DFT results

## OsIrSe4 (space group P2/m), at 3 GPa
optB88-vdW results
calculated bandgap: 0.00 eV

## monoclinic HfSi$_{3}$O$_{8}$ (space group P2)
PBE results
low-frequency dielectric constant: 18.6

## WSSe (space group P-3m1), +1.5% shear strain between [1-100] and [11-20]
PBE+D3(BJ) results
remark: without LO-TO splitting
top zone-centre optical mode: 421 cm⁻¹
expt.: WSSe (Janus 2H-type monolayer, P3m1): highest zone-centre phonon = 423 cm⁻¹ (monolayer, 10 K, Raman)

## rhombohedral ZrSi$_{4}$C$_{5}$ (space group R3m)
GFN1-xTB (tight binding) results
effective mass of electrons: 2.20 m0

## tausonite (SrTiO$_{3}$), biaxially strained by -1% in the (001) plane
PBE results
calculated bandgap: 1.80 eV
expt.: unstrained SrTiO3 (perovskite, Pm-3m): band gap = 3.25 eV (ellipsometry)

## Co2PtSi6 (space group Immm), on the lattice of Co2NiSi6
RPBE results
DOS within ~0.2 eV of E$_{F}$: 0.238 states/eV per atom

## ZrSnP2Cl2, two-dimensional structure, fixed ZrTiP2Cl2 cell
HSE06 results
remark: doubtful: this k-mesh is coarse for a metal
vacuum work function: 4.61 eV

## monoclinic Ge$_{3}$Si$_{3}$N$_{8}$ (space group Cc)
PET-OMAD-S (machine-learned potential) results
arithmetic mean of the Voigt and Reuss shear moduli: 105.7 GPa
Young's modulus E in the Hill approximation: 268.7 GPa
Poisson's ratio ν$_{H}$ in the Hill approximation: 0.271
calculated Vickers hardness (empirical relation): 15.97 GPa
polycrystalline P-wave velocity: 8.855 km/s
polycrystalline transverse sound velocity: 4.966 km/s

## LaTi2BiO6 (space group R32)
WC results
remark: doubtful: it includes the strain energy of another functional's geometry
formation energy from the elements: -2.70 eV atom⁻¹

## monoclinic NbVO$_{5}$ (space group Cm), 8 GPa
PBE results
calculated smallest valence-to-conduction band gap at the same k-point: 1.969 eV

## rhombohedral HgZnSeTe (space group R3m)
HSE03 results
calculated bandgap: 0.34 eV

## monoclinic Ga$_{2}$AlSb$_{3}$ (space group C2/m), biaxially strained by -2% in the (001) plane
PBEsol results
cell volume per atom: 22.0 Å³ per atom

## δ3-MoN, uniaxial strain ∥ [0001]: +3%
PBE results
DOS within ~0.4 eV of E$_{F}$: 0.449 states/eV per atom

## hexagonal Pd$_{3}$Pt$_{3}$GeSi$_{2}$ (space group P-6)
PBEsol results
formation energy from the elements: -0.70 eV atom⁻¹

## MgCo6Ge6 (space group P6/mmm), +3.6% uniaxial strain along [11-20], other dimensions held
r²SCAN results
DOS within ~0.4 eV of E$_{F}$: 0.482 states/eV per atom
strain energy per atom: 14.11 meV atom⁻¹
σ (uniaxial, tension positive): 9.605 GPa

## rhombohedral LiAsF$_{6}$ (space group R-3), at the lattice parameters of LiPF$_{6}$
PBE results
calculated bandgap: 5.32 eV

## Cu3Zn2Al5 (space group Cm)
PBEsol results
formation energy from the elements: -0.08 eV atom⁻¹

## tetragonal Sr$_{2}$HfZrO$_{6}$ (space group P4/mmm)
HSE06@PBE results
calculated bandgap: 5.39 eV

## AlNbN2Br2 (space group Pm), -0.5% biaxial strain in the (100) plane
PBE+D3(BJ) results
strain energy per atom: 0.991 meV atom⁻¹
mean in-plane stress (negative in compression): -1.598 GPa

## monoclinic Mg$_{2}$SO$_{4}$ (space group P2/c)
PBEsol results
remark: doubtful
effective mass of electrons: 0.39 m0

## orthorhombic Ba$_{2}$InBi (space group Amm2)
LDA results
DOS within ~0.2 eV of E$_{F}$: 0.646 states/eV per atom
average Fermi velocity: 3.080 10⁵ m/s

## orthorhombic YAgSTe (space group Pmm2), biaxially strained by -2% in the (001) plane
PBEsol results
strain energy per atom: 6.343 meV atom⁻¹
mean in-plane stress (negative in compression): -1.988 GPa

## monoclinic Al$_{8}$P$_{3}$As$_{5}$ (space group Pm), uniaxial strain ∥ [001]: -3.6%
PBEsol results
remark: without LO-TO splitting
top zone-centre optical mode: 450 cm⁻¹

## tetragonal PbNdV$_{2}$O$_{5}$ (space group P4/mmm)
r2SCAN+rVV10 results
remark: doubtful
net magnetic moment μ: 0.69 μB/atom

## AgAlO2 (space group R3m)
LDA results
hole effective mass (harmonic mean over directions): 1.151 m0

## rhombohedral YAlSe$_{3}$ (space group R32), biaxially strained by -1% in the (0001) plane
MACE-MPA-0 (machine-learned potential) results
cell volume per atom: 24.7 Å³ per atom

## WZ GaAs
PET-MAD-S 1.6 (machine-learned potential) results
elastic constant C$_{44}$: 33.18 GPa
Poisson's ratio ν$_{H}$ in the Hill approximation: 0.238
calculated Vickers hardness (empirical relation): 6.085 GPa
polycrystalline P-wave velocity: 4.723 km/s
polycrystalline transverse sound velocity: 2.768 km/s
Debye temperature Θ$_{D}$ from the average sound velocity: 322.1 K
expt.: GaAs (F-43m): microindentation hardness = 721 kgf/mm², transverse speed of sound = 3.35 km/s (300 K); GaAs (cubic, F-43m): longitudinal speed of sound = 5.2 km/s, Debye temperature = 344 K; GaAs (sphalerite, F-43m): Poisson's ratio = 0.29

## Ba3ZrHf2O9 (space group P4/mmm), +0.5% biaxial strain in the (001) plane
PBEsol results
strain energy per atom: 0.718 meV atom⁻¹
mean in-plane stress (negative in compression): 1.876 GPa

## monoclinic Sn$_{2}$SiC (space group Cm)
TPSS results
remark: doubtful: it includes the strain energy of another functional's geometry
formation energy from the elements: 0.50 eV atom⁻¹

## trigonal LaAlO$_{3}$ (space group P3m1)
MACE-MPA-0 (machine-learned potential) results
remark: doubtful: it relaxed to a cell whose proportions differ from the given one's by over 8%
cell volume per atom: 13.8 Å³ per atom
expt.: LaAlO3 (Pm-3m): volume = 11.11 Å³/atom (diffraction)

## monoclinic Ir$_{4}$GeSi$_{3}$ (space group Pm)
PET-OMat-S (machine-learned potential) results
cell volume per atom: 14.9 Å³ per atom

## orthorhombic Lu$_{3}$Mn$_{2}$CoSn$_{6}$ (space group Cmmm)
PBE results
cell volume per atom: 21.1 Å³ per atom